First-principles data

According to r²SCAN, CeP (cerium phosphide) [Fm-3m, no. 225] has a volume of 26.0 Å³/atom. In experiments on it, the volume is 25.63 Å³/atom (diffraction).
According to r²SCAN, Na2C2O4 [P2_1/c, no. 14] has a volume of 11.6 Å³/atom. Measurements on it find a volume of 11.92 Å³/atom (295 K, diffraction).
According to r²SCAN, KNiF2 (potassium nickel fluoride) [P4/mmm, no. 123] has a density ρ of 3.81 g/cc, an energy relative to competing phases of 338 meV per atom and an E_coh of 3.87 eV atom⁻¹.
According to r²SCAN, MgPdAl2 intermetallic [Cmcm, no. 63] has a volume of 17.1 Å³/atom.
At the HSE level, Ba2Mg3CdAs4 [C222] shows a calculated minimum direct band gap of 1.36 eV.
According to r²SCAN, Cs3RbTe6 (cesium rubidium telluride) [Pm, no. 6] has a total magnetic moment per atom of 0.00 Bohr magnetons per atom.
According to HSEsol, Tl2AgAuTe4 (thallium silver gold telluride) [I-42m, no. 121] has a total magnetic moment per atom of 0.00 Bohr magnetons per atom.
At the r2SCAN+U level, MnFeF4 (manganese iron fluoride) [I4_1md, no. 109] shows a maximal altermagnetic spin-splitting energy of 0.31 eV, a mean altermagnetic spin-splitting energy ⟨ΔE⟩ of 0.064 eV and an energy gain of the most stable altermagnetic configuration over the lowest non-altermagnetic one of 7.4 meV per magnetic atom.
At the r2SCAN+rVV10 level, ilmenite-type SnTiO3 shows a total magnetic moment per atom of 0.00 Bohr magnetons per atom.
At the r²SCAN level, Ni2Co3O8 (nickel cobalt oxide) [R-3m, no. 166] shows a total magnetic moment per atom of 0.08 Bohr magnetons per atom.
According to HSE06+D3, Hg3S2 (mercury sulfide) [P-1, no. 2] has a total magnetic moment per atom of 0.00 Bohr magnetons per atom.
According to HSE06+D3, FrLu2BiSe6 [Cm] has a calculated energy band gap of 1.93 eV.
At the r²SCAN level, Cs3As (cesium arsenide) [Fm-3m, no. 225] shows a density ρ of 4.54 g/cc, an energy relative to competing phases of 27 meV per atom and an E_coh of 1.62 eV atom⁻¹.
According to r2SCAN+U, K3CoF6 (potassium cobalt fluoride) [P-1, no. 2] has a density ρ of 3.18 g/cc and an energy relative to competing phases of 6 meV per atom. Experiment gives K3CoF6 (cubic, Fm-3m) a density of 3.11 g/cm³.
According to GGA-PBE, LaAuO [P4/nmm] has a density ρ of 9.28 g/cc, an energy relative to competing phases of -18 meV per atom and an E_coh of 5.69 eV atom⁻¹.
At the GGA-PBE level, Sr3BiN (strontium bismuth nitride) [Pm-3m, no. 221] shows a total magnetic moment per atom of 0.00 Bohr magnetons per atom.
According to r2SCAN+U+rVV10, NbV2Cl7 (niobium vanadium chloride) [C2/m, no. 12] has a total magnetic moment per atom of 0.00 Bohr magnetons per atom.
At the r2SCAN+rVV10 level, 2H-MoSe2 [P6_3/mmc, no. 194] shows a ΔEf of -0.76 eV atom⁻¹. In experiments on it, the formation enthalpy is -234.4 kJ/mol (298 K, fluorine combustion calorimetry).
According to r²SCAN, VRu3C [Pm-3m] has a ΔEf of 0.06 eV atom⁻¹.
According to r2SCAN+U fit to orders, Cs3Co2O5 (cesium cobalt oxide) [Pm, no. 6] (transition: Curie) has a mean-field Curie temperature from energy mapping of 1037 K, a Curie–Weiss temperature ΘCW from exchange parameters fitted to magnetic orderings of -1102 K and a magnon bandwidth W from a fit to the energies of magnetic configurations of 132 meV.
According to r2SCAN+U, Li4Fe2Zr2O9 (lithium iron zirconium oxide) [Pmma, no. 51] has a total magnetic moment per atom of 0.00 Bohr magnetons per atom.
According to r2SCAN+D4, ullmannite-type IrBiTe has a total magnetic moment per atom of 0.00 Bohr magnetons per atom.
At the r²SCAN level, Nb7Rh6 [R-3m] shows a density ρ of 10.04 g/cc, an energy relative to competing phases of 17 meV per atom, an E_coh of 6.39 eV atom⁻¹ and a total density of states (TDOS) at EF of 0.88 per eV per atom.
At the GGA-PBE level, Ru3Ti3SiP2 [P-62m, no. 189] shows a volume of 14.0 Å³/atom.